{"compound": "MgZr₇O₁₅", "space_group": "P-1", "method": "r²SCAN", "formation energy [eV/atom]": -3.62}
{"compound": "KIn₂Sb₂", "space_group": "R-3m", "method": "r2SCAN+rVV10", "formation energy [eV/atom]": -0.33}
{"compound": "Tl6Ti2O6S", "space_group": "P21/m", "method": "r2SCAN+rVV10", "formation energy [eV/atom]": -1.74}
{"compound": "Ru2Te2SeS", "space_group": "P21", "method": "optB86b-vdW", "net magnetic moment [μB/atom]": 0.00}
{"compound": "ThRu₄As₁₀P₂", "space_group": "Imm2", "method": "r²SCAN", "shear modulus [GPa]": 100, "Young's modulus [GPa]": 242}
{"compound": "CuAuWTe₄", "space_group": "I222", "system": "temperature: 600, bands: hse06, carriers: holes, doping: 19", "method": "strained cells' levels (r2SCAN, without spin-orbit coupling)", "holes' deformation potential [eV]": 1.9}
{"compound": "GdMnNi₂Sb₂", "space_group": "I-42d", "method": "r²SCAN", "bulk modulus [GPa]": 97}
{"compound": "Zr₃Ni₃Sb₄", "space_group": "I-43d", "method": "r²SCAN", "static dielectric constant": 45.9}
{"compound": "YHfONTe", "space_group": "P-3m1", "method": "HSE", "calculated band gap [eV]": 0.46}
{"compound": "Rb₂ZnAlAs₂Br", "space_group": "P3m1", "method": "HSE", "calculated least direct gap [eV]": 0.97}
{"compound": "YVO4", "space_group": "I41/amd", "system": "temperature: 300", "method": "Boltzmann equation in r2SCAN", "mean lattice thermal conductivity at 300 K by the Boltzmann equation in r2SCAN [W/(m K)]": 9.22, "lattice thermal conductivity in its worst direction at 300 K by the Boltzmann equation in r2SCAN [W/(m K)]": 8.14, "ratio of the best direction's lattice thermal conductivity to the worst's at 300 K by the Boltzmann equation in r2SCAN": 1.40, "mean width of the phonons, as a share of their frequency, at 300 K by the Boltzmann equation in r2SCAN [%]": 1.90, "share of the lattice thermal conductivity that is tunnelling between modes at 300 K by the Boltzmann equation in r2SCAN [%]": 5.00, "experimental value": "thermal conductivity = 8.9 W/(m K) (in the basal plane, 295 K, quasi-one-dimensional flash method)"}
{"compound": "Mg₅Sn₃(CN₂)₂N₆", "space_group": "R-3m", "system": "temperature: 300", "method": "r²SCAN", "lattice thermal conductivity in its best direction at 300 K by the Boltzmann equation in r2SCAN [W/(m K)]": 14.74, "mean lattice thermal conductivity with one isotope of each element at 300 K by the Boltzmann equation in r2SCAN [W/(m K)]": 12.23, "share of the heat-carrying phonons' scattering that is by four-phonon collisions at 300 K by the Boltzmann equation in r2SCAN [%]": 9.2, "free path beyond which half of the heat is carried at 300 K by the Boltzmann equation in r2SCAN [nm]": 21.3, "lattice thermal conductivity along a at 300 K by the Boltzmann equation in r2SCAN [W/(m K)]": 14.74, "lattice thermal conductivity along b at 300 K by the Boltzmann equation in r2SCAN [W/(m K)]": 14.74}
{"compound": "Ba₂TiMoO₆", "space_group": "Fm-3m", "method": "r2SCAN, for the best-conducting or the mean polarisation", "energy of the lowest plasmon for the best-conducting or the mean polarisation [eV]": 0.80}
{"compound": "BeSi₂CN₂", "space_group": "I-4m2", "method": "r2SCAN+rVV10", "bulk modulus [GPa]": 240}
{"compound": "Li₂Zn₂InGa₅As₈", "space_group": "Pmm2", "system": "temperature: 300", "method": "Boltzmann equation in r2SCAN+rVV10", "mean lattice thermal conductivity in r2SCAN with dispersion forces at 300 K [W/(m K)]": 10.9, "lattice thermal conductivity in its worst direction at 300 K by the Boltzmann equation in r2SCAN [W/(m K)]": 6.79, "ratio of the best direction's lattice thermal conductivity to the worst's at 300 K by the Boltzmann equation in r2SCAN": 1.97, "mean width of the phonons, as a share of their frequency, at 300 K by the Boltzmann equation in r2SCAN [%]": 0.86, "share of the lattice thermal conductivity that is tunnelling between modes at 300 K by the Boltzmann equation in r2SCAN [%]": 1.62}
{"compound": "Sr₂(NO₃)(OH)₃", "space_group": "P-62m", "method": "r²SCAN", "shear modulus [GPa]": 21, "Young's modulus [GPa]": 56}
{"compound": "Ag₂CoFeO₄", "space_group": "R-3m", "method": "r2SCAN+U", "volume [Å³/atom]": 11.7}
{"compound": "LuInN₂", "space_group": "R-3m", "method": "r2SCAN+rVV10", "volume [Å³/atom]": 12.9}
{"compound": "Ba₂YCu", "space_group": "Cmcm", "method": "r²SCAN", "net magnetic moment [μB/atom]": 0.00}
{"compound": "ordered Cd₀.₅Zn₀.₅Se", "space_group": "I-42d", "method": "HSE", "calculated least direct gap [eV]": 1.91, "calculated band gap with spin-orbit coupling [eV]": 1.78, "experimental value": "Cd0.5Zn0.5Se (alloy, F-43m): band gap = 2.1 eV (experimental value quoted from Adachi's 2009 compilation)"}
{"compound": "PbAs₂Po₄", "space_group": "C2/m", "method": "r2SCAN+rVV10", "density [g/cm³]": 8.54, "energy above competing phases [meV/atom]": 108, "cohesive energy [eV/atom]": 2.71}
{"compound": "Ba₃Pt", "space_group": "Pnma", "system": "element: Pt", "method": "r²SCAN", "mean screening shift of Pt 4f7/2 [eV]": 0.79}
{"compound": "Cd₂NiO₄", "space_group": "P4₁22", "system": "(100) face, NM calculation", "method": "r2SCAN+U", "remark": "may be polar", "surface energy [J/m2]": 1.30}
{"compound": "Fe₃Co₄Ga", "space_group": "Im-3m", "system": "(211) face", "method": "r²SCAN", "work function [eV]": 4.37}
{"compound": "MgGa₂GeN₄", "space_group": "Pmn2₁", "method": "HSE", "volume [Å³/atom]": 11.5}
{"compound": "Cu5Al9TiS20", "space_group": "C2/m", "method": "r²SCAN", "shear modulus [GPa]": 38, "Young's modulus [GPa]": 101}
{"compound": "calcium digermanide", "space_group": "P-3m1", "system": "(01-12) face", "method": "r²SCAN", "surface energy [J/m2]": 0.81}
{"compound": "half-Heusler HfCoSb", "space_group": "F-43m", "system": "gap: HSE06, wavelength: 365, period: 100, width: 30, height: 150", "method": "an index that was given by hand", "remark": "with an index that was given by hand", "wire-grid transmittance at 365 nm [%]": 58, "film's refractive index n at 365 nm": 4.02, "film's extinction coefficient k at 365 nm": 2.49}
{"compound": "PtIr2TeSe5", "space_group": "Pnma", "method": "r²SCAN", "shear modulus [GPa]": 38, "Young's modulus [GPa]": 97}
{"compound": "La₂MgPd", "space_group": "Fm-3m", "method": "r²SCAN", "density [g/cm³]": 6.13, "energy above competing phases [meV/atom]": 186, "cohesive energy [eV/atom]": 3.74, "states at Fermi level [per eV per atom]": 0.75}
{"compound": "CsTlZrTe₂Se", "space_group": "P2₁/c", "method": "r²SCAN", "energy above competing phases [meV/atom]": -1}
{"compound": "SrNd2B15H2", "space_group": "P4/mmm", "method": "r²SCAN", "contrast of the reflectance between polarisations at 633 nm [points]": 3, "mean ε2 of the transitions between bands from 800 to 2500 nm": 12.8, "mean absorption of a small sphere in water from 700 to 1350 nm [μm² per μm³]": 28.3, "mean absorption of a small sphere in water from 400 to 700 nm [μm² per μm³]": 7.0}